Simulation summary

crystal	space group	case	observed	functional	remark	calculated energy band gap [eV]
VPbO2	R-3m	+1% uniaxial strain along [11-20]	-	PBEsol	-	0.00
BeCd2SeTe2	P3m1	-	-	r2SCAN	-	1.03
ordered Cd0.25Hg0.25Zn0.5S	Cm	+1.5% uniaxial strain along [010], other dimensions held	-	HSE06	-	2.02
CsPbBiI6	P312	-	-	r2SCAN	-	2.97
indium sesquioxide	C2/m	-	In2O3 (cubic bixbyite, Ia-3): band gap = 2.9 eV	MGGAC	-	1.52
Sc9Ni2Pd	Immm	-	-	HSE12s	-	0.00
YGaTe3	Cmc21	-	-	BEEF-vdW	-	0.48
Fe2BiSbO8	Immm	+2.4% uniaxial strain along [100]	-	HSE06	doubtful: the k-points may have missed a band edge, or a crossing of bands	1.99
HfGeO4	I41/amd	on the lattice of HfSiO4	-	WC	-	5.04
NaLiS	P42/mmc	-	-	RS-DDH	-	4.95
ordered In0.8Al0.2As0.8Sb0.2	R3m	+1.5% shear strain between [1-100] and [11-20]	-	r2SCAN	-	0.16
KInGe2O6	C2/c	-	-	PBEsol	-	2.51